DFT results

According to HSE06@PBE, a (110)-oriented surface of B1 CsF (t_film = 10.5 Å) has an electron affinity of 0.7 eV.

At the DFT-HSE06 level, NaLiI6O16 (#81) shows a calculated widest band gap in the vicinity of the Fermi level of 4.308 eV and a calculated E_LUMO − E_HOMO of 4.308 eV.

According to RPBE, a (11-20)-oriented surface of InGaAs2 (#156) (t_film = 8.4 Å) has a calculated electronic band gap of 1.2 eV. In experiments on Ga0.5In0.5As (alloy, F-43m), the band gap is 0.72 eV (polycrystal, 300 K, direct, n = 5e16 to 2.5e18 cm-3, photoconductivity).

At the DFT-PBEsol level, the (010) surface of TiTaSi4 (Amm2) (5.3 Å film) shows a surface energy per unit area of 2.2 J m⁻².

According to DFT-r2SCAN, substitutional aluminum on the silicon site (site 2 of 3) in PbSiC2 (#156) (1 of 9 replaced) has a cell parameter a of 3.398 Å, a lattice parameter c of 17.05 Å, a ⟨dNN⟩ (dopant site, 4-fold coordination) of 2.094 Å and a change in cell volume per atom of 0.618 %.

According to PET-MAD-S 1.6+D3(BJ) (machine-learned potential), BiSbTe3 (#10) has a frequency of the lowest Γ-point optical mode (negative values denote imaginary frequencies) of 39.16 cm^-1.

At the MS2 level, the (0001) surface of hexagonal Na3Bi (P63/mmc) (19.3 Å film) shows an IP of 2.8 eV.

According to DFT-r2SCAN, fluorite-type TiH2 has a near-Fermi-level density of states (DOS, window half-width ≈ 0.4 eV) of 0.451 states/eV per atom.

At the DFT-PBE level, wurtzite InP shows a mean atomic volume of 26 Å³ per atom. In experiments on InP (F-43m), the volume is 25.27 Å³/atom (diffraction).

At the DFT-PBEsol level, a neutral vacant gallium site in GaAlO3 (#161) (supercell size: 40 atoms, reference: pure elements) shows an E_f of 9.1 eV.

At the DFT-r2SCAN level, substitutional cobalt on the nickel site (next to 3 Au, 1 Cu, 6 Ni and 4 Sn) in Ni4AuCuSn2 (#166) (doped with 6.25% cobalt) shows a near-Fermi-level density of states (DOS, window half-width ≈ 0.4 eV) of 0.564 states/eV per atom.

According to DFT-PBE, a (111)-oriented film of Fe3Pt (~9 Å thick, outermost Fe replaced by Mn) has a workfunction of 4.6 eV.

According to DFT-PBEsol, In3Al2GaN6 (#12) (remark: doubtful: it includes the strain energy of another functional's geometry) has an enthalpy of formation of -0.5 eV per atom.

According to PBE+D3(BJ), an isolated sheet of 3R-MoS2 (#160) (3-layer slab) has a calculated direct gap Eg,dir of 1.604 eV.

At the DFT-r2SCAN level, LaYTaNbO8 (#5) shows a mean separation ⟨d⟩ between yttrium and its 8 closest neighbors of 2.392 Å.

According to rev-vdW-DF2, an isolated sheet of 2H-WSSe (#186) (2-layer slab) (remark: doubtful) has an electron affinity of 3.4 eV.

According to DFT-PBE, tetragonal perovskite PbTiO3 has a mean atomic volume of 14 Å³ per atom. Experimentally, it has a volume of 12.68 Å³/atom (298 K, diffraction).

According to r²SCAN+rVV10, an isolated sheet of FePTe3 (#148) (2-layer slab) (remark: doubtful) has a workfunction of 4.7 eV.

According to MACE-MPA-0 (machine-learned potential), substitutional carbon on the nitrogen site in wurtzite AlN ((0001)-oriented, in-plane biaxial strain of +0.75%, 1 of 18 sites doped) has a substitution energy of 3.5 eV.

According to DFT-PBEsol, a neutral vacant carbon site (next to 1 Si and 3 Ti) in TiSiC2 (#156) (periodic cell with 36 atoms) has an average nearest-neighbor outward relaxation at the defect site of -0.143 Å and a maximum displacement of a host atom from its unrelaxed position of 0.206 Å.

At the DFT-r2SCAN level, a (111)-oriented surface of Cs2HfCl6 (#225) (t_film = 11.9 Å) shows an IP of 7.2 eV.

At the vdW-DF-cx level, TiNbCN (#156) shows a near-Fermi-level density of states (DOS, window half-width ≈ 0.2 eV) of 0.717 states/eV per atom and a mean carrier speed at the Fermi energy of 2.495 10⁵ m/s.

According to SCAN, a (0001)-oriented surface of TaMo4 (#166) (t_film = 9.1 Å) (remark: doubtful: it includes the strain energy of another functional's geometry) has a surface energy per unit area of 3.0 J m⁻².

According to RPBE, CdZnO2 (#156) has a calculated widest band gap in the vicinity of the Fermi level of 0.214 eV and a calculated E_LUMO − E_HOMO of 0.214 eV.